Simulation summary

Within SevenNet-0 (machine-learned potential), gold dioxide in #227 (remark: doubtful: it includes the strain energy of another functional's geometry) is found to have a formation energy from the elements of 0.2 eV per atom.
Within PBE+D3(BJ), InAlS₃ in #194 is found to have a theoretical minimum direct band gap of 1.134 eV.
Within PBEsol, SnSi₄C₅ in #156 ((0001) plane strained biaxially by -0.75%) is found to have a direction-averaged hole mass m_h (harmonic mean) of 0.595 m0, an energy difference ΔE with respect to the unstrained lattice of 2.185 meV per atom and a mean biaxial stress (tension positive) of -3.912 GPa.
Mo₄SeTe₇ in #6 ((001) plane strained biaxially by +3%) was studied in GLLB-SC, where its direction-averaged hole mass m_h (harmonic mean) equals 1.701 m0.
Within PBEsol, Ti₃Nb₂N₅ in #166 ((10-10) plane strained biaxially by +0.8%) is found to have an electronic density of states near the Fermi level (within about 0.2 eV) of 0.414 states/eV per atom, an energy difference ΔE with respect to the unstrained lattice of 2.236 meV per atom and a mean biaxial stress (tension positive) of 4.505 GPa.
A two-dimensional (2D) nanosheet of zirconium disulfide was studied in HSE06, where its theoretical minimum direct band gap equals 2.630 eV.
Within PBE, hexagonal Rb3Sb in P63/mmc is found to have a volume per atom of 51 A^3/atom.
ferroelectric orthorhombic zirconia ((001) plane strained biaxially by +1%) was studied in PBEsol, where its lattice constant a equals 5.309 Å, its length of lattice vector b equals 5.101 Å, its lattice parameter c equals 5.038 Å, its mass density equals 5.999 g/cc, its average nearest-neighbor distance ⟨d_NN⟩ equals 2.072 Å and its minimum distance from O to its nearest neighbors equals 2.043 Å. In experiments on ZrO2 (Pca21), a = 5.26, b = 5.068, c = 5.077 Å (diffraction, on the paper's own axes). In experiments on unstrained ZrO2 (monoclinic, P21/c), the density is 5.83 g/cm³.
Heusler MnNi₂Ge in #225 was studied in PBEsol, where its total magnetic moment per atom equals 1.0 μB/atom.
Within r2SCAN, ScPb₂BiO₆ in #38 is found to have a formation energy from the elements of -1.8 eV per atom.
Within r2SCAN, TiSnSe₄ in #10 is found to have a DOS at E_F of 0.242 states/eV per atom.
hexagonal-diamond germanium in #194 was studied in r2SCAN, where its wavenumber of the lowest-lying optical phonon at the Brillouin zone centre (negative if imaginary) equals 53.85 1/cm.
Within PBEsol, hexagonal sodium antimonide ((0001) plane strained biaxially by +1.6%) is found to have an energy difference ΔE with respect to the unstrained lattice of 2.511 meV per atom and a mean biaxial stress (tension positive) of 0.884 GPa.
Within PBEsol, FeCoPd2 in Fm-3m (on the lattice of FeCoMn2) is found to have an average nearest-neighbor distance ⟨d_NN⟩ of 2.415 Å and a mean distance between the palladium site and the 8 closest atoms of 2.415 Å.
Within r2SCAN, Mg₃ZnO₄ in #221 (at a pressure of 5 GPa) is found to have a volume per atom of 9 A^3/atom.
Ba2ZrTiO6 in Amm2 (+3% biaxial strain in the (001) plane, other dimensions held) was studied in PET-OMAD-S (machine-learned potential), where its energy difference ΔE with respect to the unstrained lattice equals 24.57 meV per atom and its mean biaxial stress (tension positive) equals 8.799 GPa.
Within PBEsol, Fe₄Co₃Ni in #123 is found to have a total magnetic moment per atom of 2.1 μB/atom.
LiAg₂H₆ in #150 was studied in WC, where its electronic density of states near the Fermi level (within about 0.2 eV) equals 0.112 states/eV per atom.
Within PBE, NiHfO₃ in #148 is found to have an electron effective mass m* of 2.42 m0.
PtNiSi in #216 was studied in PBEsol, where its electronic density of states near the Fermi level (within about 0.2 eV) equals 0.596 states/eV per atom and its average Fermi velocity equals 6.790 10⁵ m/s.
Within vdW-DF-C09, PtPdNi2Ge4 in Pm (-3% uniaxial strain along [001]) is found to have a theoretical energy gap of 0.0 eV.
Li₄OS in #215 was studied in PBE, where its volume per atom equals 17 A^3/atom.
Within PBE, Li₂CuClBr₂ in #156 is found to have an electron effective mass m* of 0.34 m0.
Within MACE-MPA-0 (machine-learned potential), MoNi in #123 is found to have a volume per atom of 13 A^3/atom.
FeCoB₂ in #31 was studied in r2SCAN, where its electronic density of states near the Fermi level (within about 0.2 eV) equals 0.445 states/eV per atom, its DOS spin polarization near E_F equals -50.76 % and its highest spin magnetic moment among all atomic sites equals 1.864 μB.
FePdPt₂ in #123 was studied in revTPSS (remark: not the ground state), where its electronic density of states near the Fermi level (within about 0.2 eV) equals 0.937 states/eV per atom, its average Fermi velocity equals 3.245 10⁵ m/s, its DOS spin polarization near E_F equals -36.46 % and its highest spin magnetic moment among all atomic sites equals 3.265 μB.
β-Si3N4 in P63/m (started as P63/m) was studied in PBE+D3(BJ), where its theoretical energy gap equals 4.3 eV. In experiments on Si3N4 (amorphous), the band gap is 5.0 eV (stoichiometric).
cubic BaSnO3 in Pm-3m (started as R3m) was studied in PBE, where its theoretical energy gap equals 0.8 eV. Experimentally, it has a band gap of 3.0 eV.
Within LDA, HgZn₄S₃Se₂ in #160 (remark: doubtful: the gap is so narrow that the bands may be crossed or inverted) is found to have a theoretical energy gap of 0.1 eV.
Within PBE, Li₃SeS₂ in #123 is found to have a formation energy from the elements of -0.7 eV per atom.
Within PBE, Ti₃N₂O₃ in #36 ((001) plane strained biaxially by +0.8%) is found to have an electron effective mass m* of 1.47 m0.
ferroelectric orthorhombic hafnium oxide was studied in PBE, where its volume per atom equals 11 A^3/atom. Measurements on HfO2 (P21/c) find a volume of 11.53 Å³/atom (diffraction).